Simulation summary

compound	symmetry	method	atomic volume [Å³/atom]	expt.
HfPd2Si2	I4/mmm	r2SCAN	15.6	-
alpha-AuTi	-	PET-OMat-S (machine-learned potential)	17.1	AuTi (Pm-3m): volume 17.23 Å³/atom (diffraction)
ordered Sn2.5Si0.5N4	Pm	PBEsol+D3(BJ)	14.9	-
LaPdPt2Si2	P-3m1	PBEsol	17.7	-
TlInAs2P4Se12	P1	MACE-MPA-0 (machine-learned potential)	30.5	-
In3Ru	Pnma	PET-MAD-S 1.6 (machine-learned potential)	20.6	-
CoHfSi	I4/mmm	r2SCAN	14.5	-
MgPtRhTi	P-42m	r2SCAN	15.1	-